Simulation summary

KO4I in I41/a, (001) surface, 9.7 Å film by PBE0@PBE => ionization energy 9.54 eV
ZrVCN in P3m1 by GGA-PBE => lattice constant a 3.002 Å, lattice constant c 5.596 Å
InC in P6₃/mmc by WC => formation energy 1.38 eV/atom
InGa₂AsSb₂ in P3m1, Sb-site Te (Te(Sb)) (next to 1 Ga and 3 In), 1 out of 8 by GGA-PBEsol => density of states within about 0.4 eV of the Fermi level 0.129 states/eV per atom
Sc2AlN3 in Immm, (001) surface, 4.6 Å film by DFT-LDA (remark: doubtful: it includes the strain energy of another functional's geometry) => surface energy 3.41 J/m2
lithium tantalate in Cmcm, O-site F (F(O)) (next to 2 Li and 1 Ta), 8.33% F doping by HSE (remark: doubtful) => net spin moment of the cell 0.000 μB, largest spin moment on one atom 0.000 μB
Ti₃CN₂ in Immm, (001) facet, d_slab = 18.0 Å by r²SCAN (remark: doubtful: it includes the strain energy of another functional's geometry) => surface energy 2.83 J/m2
Mg₅Ge in R32, Mg-site Zn (Zn(Mg)) (next to 3 Ge and 9 Mg), 1 out of 20 by RPBE (remark: doubtful) => density of states within about 0.4 eV of the Fermi level 0.440 states/eV per atom
WMoSi₄ in P4/nmm, (100) facet, d_slab = 9.7 Å by GGA-PBE => work function 4.82 eV
Tl₂Ni₂Fe₂Te₃S in C2 by GGA-PBEsol (remark: not the ground state) => density 8.194 g/cm³, mean distance to the nearest neighbour 2.512 Å, lattice constant a 5.326 Å, lattice constant b 15.03 Å, lattice constant c 5.329 Å, β of the conventional cell 90.08 °
In4GaPAs4 in I-4m2, (100) surface, 6.3 Å film by AM05 => ionization energy 4.78 eV
RbCs₅O₂Br₂ in I4/mmm by MACE-MPA-0 (machine-learned potential) (remark: doubtful: the cell and its end members may not have kept one structure) => energy of mixing from Rb3OBr and Cs3OBr in the Pm-3m structure 3.073 meV/atom
TaNb3Ru4 in Cmmm by GGA-PBE => lattice constant a 6.876 Å, lattice constant b 12.02 Å, lattice constant c 3.087 Å, density 11.25 g/cm³, mean distance to the nearest neighbour 2.687 Å, shortest distance between two atoms 2.657 Å
fluorite-type strontium chloride, Cl-site Se (Se(Cl)), 25% Se doping by r²SCAN => mean distance from the doped site to its 4 nearest neighbours 3.152 Å, change in volume per atom 4.643 %
FeCoB2 in Pmn21, (100) surface, 6.0 Å film by GGA-PBE => mean distance to the nearest neighbour 1.927 Å, distance between the film's outermost nuclei 4.404 Å, shortest distance between two atoms 1.773 Å
lithium tetrachlorogallate in C2/m by PET-OMAD-S+D3(BJ) (machine-learned potential) => volume 19.8 Å³/atom
MnP-type nickel monosilicide in Pnma, neutral vacancy on the Ni sublattice (V(Ni)), Ni-rich limit, 32-atom supercell by r²SCAN (remark: doubtful: it includes the strain energy of another functional's geometry) => formation energy 2.20 eV
chalcopyrite copper indium sulfide in I4̄2d, (110) facet, d_slab = 5.9 Å by PBE+D3 => ionization energy 5.21 eV; vs experiment: CuInS2 (I-42d): ionisation energy 5.05 eV
PbIn in R3̄m, (112̄0) facet, d_slab = 3.5 Å by GGA-PBE => work function 3.83 eV
NbTaCN in P3m1, N-site S (S(N)), 1 out of 9 by GGA-PBEsol => density of states within about 0.4 eV of the Fermi level 0.468 states/eV per atom
GaInSe₂ in R3m, ultrathin sheet, 3 ML by PBE+D3(BJ) => cleavage energy 0.31 J/m2
tetragonal copper mercury iodide, (101) facet, d_slab = 16.7 Å by GGA-PBEsol => surface energy 0.16 J/m2
SrHfO3 in Pnma by HSE => calculated band gap 5.84 eV; vs experiment: SrHfO3 (Pnma): band gap 6.1 eV (film, spectroscopic ellipsometry)
Sn₂SiGe₃ in Cm by PET-OMAD-S (machine-learned potential) => volume 25.8 Å³/atom
BiSc₂Li₄SbS₈ in P1̄ by MACE-MPA-0 (machine-learned potential) => shear modulus (Hill average) 25.21 GPa, Young's modulus (Hill average) 64.28 GPa, highest zone-centre vibration of the computed cell 302.4 cm⁻¹, energy of mixing from Li2ScBiS4 and Li2ScSbS4 in the C2/m structure -0.436 meV/atom
NaSbSeTe in R3m, (112̄0) facet, d_slab = 8.4 Å by HSE06@PBE => electron affinity 3.27 eV
AlScN₂ in P3m1, (112̄0) facet, d_slab = 5.0 Å by PET-OMat-S (machine-learned potential) => surface energy 1.54 J/m2
rock-salt magnesia, (110) facet, d_slab = 4.5 Å by RPBE+D3 => ionization energy 4.34 eV; vs experiment: MgO (Fm-3m): ionisation energy 6.7 eV (MIES)
AlGaIn₂N₄ in Pm, Al-site Zn (Zn(Al)), 1 out of 4 by AM05 (remark: doubtful) => net spin moment of the cell 0.000 μB, largest spin moment on one atom 0.000 μB
zinc-blende cadmium telluride in F4̄3m, (110) facet, d_slab = 4.7 Å by LAK => electron affinity 3.35 eV; vs experiment: CdTe (cubic, F-43m): electron affinity 4.28 eV
ZrTiTe4, sheet by GGA-PBEsol => density of states within about 0.4 eV of the Fermi level 0.426 states/eV per atom
Cd₃Se₂S in Imm2 by GGA-PBE => volume 28.5 Å³/atom